First-principles data

[HSE12s+SOC] Pb4MgS2Se3 (space group R-3m): volume = 26.2 Å³/atom
[PET-OMat-S (machine-learned potential)] full-Heusler Co2MnGa, +3.6% biaxial strain parallel to (001): volume = 11.9 Å³/atom
[r2SCAN] MgSiCl6 (space group R-3): volume = 21.0 Å³/atom
[PBEsol] In3GaAs2Sb2 (space group Pm): volume = 30.0 Å³/atom
[r²SCAN+rVV10] La-Co-Au-In compound La12CoAuIn4 (space group P-62m): volume = 30.8 Å³/atom
[HSE06] Ga2AsBi (space group I-42d), pressure: 3 GPa (remark: doubtful: the k-mesh, or the interpolation on it, may be too coarse): volume = 25.6 Å³/atom
[PET-OMAD-S (machine-learned potential)] rock-salt NaCl, +2.25% biaxial strain parallel to (110): volume = 22.7 Å³/atom; vs measured: unstrained NaCl (Fm-3m): volume 22.43 Å³/atom (298 K, diffraction)
[PET-OMat-S (machine-learned potential)] Mg3CdHf4Pd6 (space group Pm): volume = 19.1 Å³/atom
[r²SCAN+rVV10] C14H24Si2 (space group C2/m), pressure: 0.5 GPa: volume = 9.1 Å³/atom; vs measured: C14H24Si2 (C2/m) at ambient pressure: volume 10.27 Å³/atom (173 K, diffraction)
[SevenNet-l3i5 (machine-learned potential)] ScNi2 (space group Fd-3m): volume = 13.7 Å³/atom; vs measured: volume 13.72 Å³/atom (diffraction)
[CHGNet 0.3.0 (machine-learned potential)] VGe2 (space group I4/mmm): volume = 15.0 Å³/atom
[r2SCAN] kesterite Ag2ZnSiS4, -4.5% biaxial strain parallel to (001): volume = 20.1 Å³/atom
[r2SCAN] lithium scandium ruthenium oxide Li2ScRuO6 (space group Fm-3m): volume = 11.9 Å³/atom
[MACE-MPA-0 (machine-learned potential)] B5Al3PSb7 (space group Pmm2), -0.8% uniaxial strain along [100]: volume = 21.1 Å³/atom
[PET-OMAD-S (machine-learned potential)] Mg-Ir-Pt-Al compound Mg4IrPtAl2 (space group P-6m2), +1% biaxial strain parallel to (0001): volume = 17.7 Å³/atom
[r2SCAN] Ru-Co compound Ru7Co (space group Fm-3m), +1.6% biaxial strain parallel to (001): volume = 13.4 Å³/atom
[PET-OMAD-S (machine-learned potential)] hafnium tantalum bismuth arsenide Hf3TaBi2As2 (space group P3m1): volume = 21.5 Å³/atom
[PBEsol] cesium lead hydride CsPbH (space group P2_1/m): volume = 34.2 Å³/atom
[r2SCAN] manganese palladium antimonide MnPd5Sb (space group P4/mmm): volume = 16.7 Å³/atom
[HSE06] Ba-Ag-Mg-Al compound Ba2AgMg4Al3 (space group P-4m2): volume = 27.7 Å³/atom
[CHGNet 0.3.0 (machine-learned potential)] Ti-Co-Ni-Al compound Ti4CoNiAl5 (space group Pm): volume = 15.6 Å³/atom
[r2SCAN] Y-Cu-Ga compound Y5Cu4Ga (space group P4/mmm), pressure: 4 GPa: volume = 20.2 Å³/atom
[PBEsol] titanium ruthenium nickel silicide Ti2RuNi2Si5 (space group P4mm): volume = 12.6 Å³/atom
[r2SCAN] Nb-W-Mo compound NbW2Mo8 (space group C2/m): volume = 15.9 Å³/atom
[LAK] HfNbSi2C4 (space group P3m1): volume = 12.9 Å³/atom
[PBEsol] K-Cu compound K2Cu (space group P6/mmm): volume = 34.4 Å³/atom
[rVV10] MnAt2 (space group C2/m): volume = 36.3 Å³/atom
[r2SCAN] scandium aluminum nitride ScAl3N4 (space group R3m): volume = 11.4 Å³/atom
[GFN1-xTB (tight binding)] TaNb2MoS8 (space group Pmm2), -0.5% uniaxial strain along [100] (remark: doubtful: this method may have relaxed the cell to another structure than the given one): volume = 16.7 Å³/atom
[PBEsol] MgHg3S2Se2 (space group R3m), -1% biaxial strain in the (0001) plane: volume = 26.2 Å³/atom
[PBEsol] LiLa2O3H (space group Immm): volume = 12.1 Å³/atom
[PBEsol] ZrIr2Si3 (space group I4/mmm): volume = 15.9 Å³/atom